Computed values

Experiment gives Te (P3121) a hole mass of 0.26 m_e (along c). Experiment gives Te (P3221) a hole mass of 0.115 m_e (single crystal, in the basal plane, interband magneto-absorption at liquid helium temperature). We ran r²SCAN+rVV10 on Te (space group P63mc, hexagonal) and found that its in-plane (ab) hole effective mass is 0.46 m_0 and its hole effective mass along the c axis is 0.20 m_0. We ran r2SCAN on SrCa3Mg4Si8O24 (space group P2, monoclinic) and found that its hole effective mass at 20° from the a* axis is 1.8 m_0, its effective mass of holes at an angle of 4° to [10−1] is 8.4 m_0 and its mh* along b is 24 m_0. When Zn2(OH)3Cl (space group Pnma, orthorhombic) is calculated with r2SCAN, the mh* along b is 1.6 m_0, the hole effective mass along the c axis is 3.3 m_0 and the hole mass along the a-axis is 7.9 m_0. When CsKU2O7 (space group P4/mmm, tetragonal) is calculated with r2SCAN, the in-plane (ab) hole effective mass is 1.9 m_0 and the hole effective mass along the c axis is 0.76 m_0. We ran r²SCAN+rVV10 on C11H10AuCl4N (space group P-1) and found that its effective mass of holes at an angle of 12° to [01−1] is 16 m_0 and its hole effective mass mh* at 25° from the b* axis is 45 m_0. We ran r²SCAN+rVV10 on Cs4RbBr5 (space group I4/mmm, tetragonal) and found that its in-plane (ab) hole effective mass is 3.8 m_0 and its hole effective mass along the c axis is 4.8 m_0. When C14H13NO2 (space group P-1) is calculated with r²SCAN+rVV10, the effective mass of holes in the [011] direction is 2.2 m_0 and the effective mass of holes at an angle of 16° to [110] is 16 m_0. When CaSc2MoO6 (space group P1, triclinic) is calculated with r²SCAN+U, the effective mass of holes at an angle of 23° to [101] is 11 m_0, the effective mass of holes at 15° to the b-axis is 23 m_0 and the effective mass of holes at an angle of 5° to [10−1] is 29 m_0. When K3RuH7 (space group Fmm2, orthorhombic) is calculated with r2SCAN, the mh* along b is 14 m_0, the hole effective mass along the c axis is 44 m_0 and the hole mass along the a-axis is 45 m_0. We ran r2SCAN on Ag3Fe(CN)6 (space group P-31m, trigonal) and found that its in-plane (ab) hole effective mass is 10 m_0 and its hole effective mass along the c axis is 2.8 m_0. When H2SeO3 (space group P212121) is calculated with r²SCAN+rVV10, the hole effective mass along the c axis is 2.1 m_0, the mh* along b is 2.7 m_0 and the hole mass along the a-axis is 7.2 m_0. When Sc2In3PuTe6 (space group C2/m, monoclinic) is calculated with r²SCAN+rVV10, the effective mass of holes at 4° to the ab-plane normal is 0.71 m_0, the hole band mass in a direction inclined at 4° to [100] is 1.4 m_0 and the mh* along b is 1.5 m_0. When KRh(SeO4)2 (space group R-3, rhombohedral) is calculated with r2SCAN, the in-plane (ab) hole effective mass is 17 m_0. We ran r²SCAN+U on Rb2Mn(SO4)2·6H2O (space group P21/c, monoclinic) and found that its hole band mass in a direction inclined at 9° to [100] is 31 m_0. We ran r²SCAN+U on Sr3Nb2VO9 (space group P-3m1, trigonal) and found that its in-plane (ab) hole effective mass is 1.3 m_0 and its hole effective mass along the c axis is 24 m_0. We ran r2SCAN on SrLa2WO7 (space group P21/c, monoclinic) and found that its effective mass of holes at an angle of 3° to [10−1] is 5.0 m_0, its mh* along b is 6.7 m_0 and its effective mass of holes at an angle of 24° to [101] is 15 m_0.